{"compound": "KNaMgF4", "space_group": "I4mm", "method": "SevenNet-l3i5 (machine-learned potential)", "remark": "without LO-TO splitting", "highest-frequency Γ mode without LO–TO splitting [cm^-1]": 494}
{"compound": "fcc Ag", "method": "PBE", "average Fermi velocity [10⁵ m/s]": 13.87, "arithmetic mean of the Voigt and Reuss shear moduli [GPa]": 27.48, "E_Hill [GPa]": 74.93, "c11 [GPa]": 111.2, "c12 [GPa]": 81.60, "c44 [GPa]": 41.56, "experiment": "shear modulus = 30.3 GPa (293 K, isotropic aggregate), Young's modulus = 83 GPa (fcc), C11 = 124 GPa (single crystal, 300 K), C12 = 92 GPa (cubic, single crystal, 298 K, adiabatic), C44 = 46.1 GPa (fcc, 298 K)"}
{"compound": "monoclinic ordered AlP0.875As0.125", "space_group": "Cm, no. 8", "method": "GFN1-xTB (tight binding)", "remark": "without LO-TO splitting", "highest-frequency Γ mode without LO–TO splitting [cm^-1]": 389}
{"compound": "hexagonal KSr2AsCl2", "space_group": "P-6m2, no. 187", "method": "HSE06", "calculated smallest direct gap [eV]": 1.087}
{"compound": "TaCr5N6", "space_group": "P-6m2", "method": "vdW-DF-cx", "mean atomic volume [Å³/atom]": 8}
{"compound": "trigonal TiMoN2", "space_group": "P-3m1, no. 164", "system": "constrained to the HfMoN2 lattice", "method": "WC", "density of states within about 0.2 eV of the Fermi energy [states/eV per atom]": 0.311}
{"compound": "rhombohedral ordered ScGa0.5Al0.5O3", "space_group": "R3, no. 146", "method": "HSE06", "calculated smallest direct gap [eV]": 6.208}
{"compound": "MnFeCoNi9", "space_group": "P4mm", "method": "PET-OMat-S (machine-learned potential)", "mean atomic volume [Å³/atom]": 11}
{"compound": "zinc-blende GaAs", "space_group": "F-43m", "system": "-4.5% uniaxial strain along [111], other dimensions held", "method": "GFN1-xTB (tight binding)", "remark": "without LO-TO splitting", "highest-frequency Γ mode without LO–TO splitting [cm^-1]": 242, "experiment": "unstrained GaAs (F-43m): highest zone-centre phonon = 267.5 cm⁻¹ (zone-centre TO phonon)"}
{"compound": "monoclinic ordered Mg0.5Cd0.5Cu2SiSe4", "space_group": "Pm, no. 6", "method": "PBEsol", "mean atomic volume [Å³/atom]": 22}
{"compound": "ordered Sn0.5Ge0.5S", "system": "2D sheet, in-plane uniaxial ε = +1.5%, ⊥ shortest lattice translation", "method": "HSE06@PBE", "conduction band minimum below the vacuum level [eV]": 3.7}
{"compound": "tetragonal Ti2CoCu", "space_group": "P4/mmm, no. 123", "method": "r2SCAN", "remark": "doubtful", "magnetic moment [μB per atom]": 0.0}
{"compound": "ScCuH2F2", "space_group": "R3m", "method": "rev-vdW-DF2", "density ρ [g/cm^3]": 3.347, "average nearest-neighbor distance [angstrom]": 1.920, "length of lattice vector a [angstrom]": 3.262, "length of lattice vector c [angstrom]": 23.99, "mean distance between the copper site and the 3 closest atoms [angstrom]": 1.887}
{"compound": "TiSiO4", "space_group": "Pmc21", "method": "PBE", "bulk modulus B0 [GPa]": 30}
{"compound": "cubic LaGaO3", "space_group": "Pm-3m, no. 221", "method": "LDA", "calculated smallest direct gap [eV]": 3.579, "experiment": "LaGaO3 (orthorhombic perovskite, Pnma): band gap = 4.4 eV"}
{"compound": "orthorhombic PdSi", "method": "LDA", "density of states within about 0.2 eV of the Fermi energy [states/eV per atom]": 0.271}
{"compound": "hexagonal Ru3Rh", "space_group": "P-6m2, no. 187", "system": "-1% biaxial strain parallel to (0001)", "method": "PET-MAD-S 1.6 (machine-learned potential)", "lowest zone-centre optic mode frequency (negative when imaginary) [cm^-1]": 117.4}
{"compound": "β-quartz SiO2", "method": "LDA", "lowest zone-centre optic mode frequency (negative when imaginary) [cm^-1]": -84.89}
{"compound": "rammelsbergite (NiAs2)", "space_group": "Pnnm, no. 58", "method": "r2SCAN", "longest As–X distance (X = first-shell neighbor) [angstrom]": 2.457}
{"compound": "orthorhombic LiAg3O2", "space_group": "Ibam, no. 72", "system": "+1.5% biaxial strain parallel to (001)", "method": "PBEsol", "strain energy [meV/atom]": 2.220, "mean in-plane stress (negative in compression) [GPa]": 1.944}
{"compound": "rhombohedral BiSb", "space_group": "R3m, no. 160", "system": "+3% biaxial strain parallel to (11-20)", "method": "PBE", "mean in-plane stress (negative in compression) [GPa]": 1.612}
{"compound": "cubic Ca3Cu8", "space_group": "Im-3m, no. 229", "method": "MACE-MPA-0 (machine-learned potential)", "formation energy [eV atom⁻¹]": -0.1}
{"compound": "trigonal NiTe2", "space_group": "P-3m1, no. 164", "system": "constrained to the PdTe2 lattice", "method": "rev-vdW-DF2", "remark": "doubtful", "orientationally averaged unscreened plasma frequency [eV]": 4.629, "basal-plane Drude plasma energy ħω_p [eV]": 4.792}
{"compound": "hexagonal ZnSiN2", "space_group": "P-6m2, no. 187", "system": "pressure: 6 GPa", "method": "r²SCAN+rVV10", "length of lattice vector a [angstrom]": 3.136, "length of lattice vector c [angstrom]": 5.146, "density ρ [g/cm^3]": 4.603, "average nearest-neighbor distance [angstrom]": 1.811, "minimum first-shell distance around Si [angstrom]": 1.811, "longest Si–X distance (X = first-shell neighbor) [angstrom]": 1.811}
{"compound": "hexagonal InSn", "space_group": "P63/mmc, no. 194", "method": "r2SCAN", "bulk modulus B0 [GPa]": 45}
{"compound": "AlBN2", "space_group": "P-4m2", "system": "+2% biaxial strain in the (100) plane", "method": "GW (G0W0 from PBE)", "calculated VBM–CBM gap [eV]": 4.3}
{"compound": "SnWTe8", "space_group": "P422", "method": "PBE", "density ρ [g/cm^3]": 6.231, "average nearest-neighbor distance [angstrom]": 2.892, "length of lattice vector a [angstrom]": 6.606, "length of lattice vector c [angstrom]": 8.081, "mean distance between the tin site and the 8 closest atoms [angstrom]": 3.267}
{"compound": "Sb2Se2Te", "system": "2D sheet, -3% in-plane biaxial strain", "method": "HSE06@PBE", "conduction band minimum below the vacuum level [eV]": 4.1}
{"compound": "tetragonal Ag2GaFeTe4", "space_group": "I-4, no. 82", "method": "PBEsol", "remark": "doubtful: it includes the strain energy of another functional's geometry", "formation energy [eV atom⁻¹]": 0.0}
{"compound": "trigonal NbZr2N3", "space_group": "P-3m1, no. 164", "method": "PBE", "formation energy [eV atom⁻¹]": -1.5}
{"compound": "6R-CaSi2", "method": "MACE-MPA-0 (machine-learned potential)", "formation energy [eV atom⁻¹]": -0.4, "experiment": "formation enthalpy = -151 kJ/mol"}
{"compound": "tetragonal TiNiSi2", "space_group": "P4/mmm, no. 123", "method": "PBE", "density of states within about 0.2 eV of the Fermi energy [states/eV per atom]": 0.479, "average Fermi velocity [10⁵ m/s]": 4.217}